Simulation summary

formula; symmetry; case; theory; remark; result; expt.
wurtzite CdTe; P6_3mc; at a pressure of 0.5 GPa; PET-OMat-S+D3(BJ) (machine-learned potential); without LO-TO splitting; highest-frequency Γ mode without LO–TO splitting 151 cm⁻¹; CdTe (F-43m) at ambient pressure: highest zone-centre phonon = 141 cm⁻¹ (Raman scattering)
GaAlNAs; P3m1; under biaxial strain of +1.6% in the (0001) plane; r2SCAN; -; density of electronic states g(E) within roughly 0.2 eV on either side of the Fermi level 0.082 states/eV per atom; -
BaCa2PAs; P4mm; -; PET-OMat-S+D3(BJ) (machine-learned potential); -; lowest zone-center optical phonon frequency (negative if imaginary) 40.44 cm⁻¹; -
CoNi3GeSi3; Pm; with the lattice vectors of PdNi3GeSi3; PBEsol; -; "average nearest-neighbor distance ⟨d_NN⟩ 2.303 Å; mean Co-site bond distance (CN = 10) 2.516 Å"; -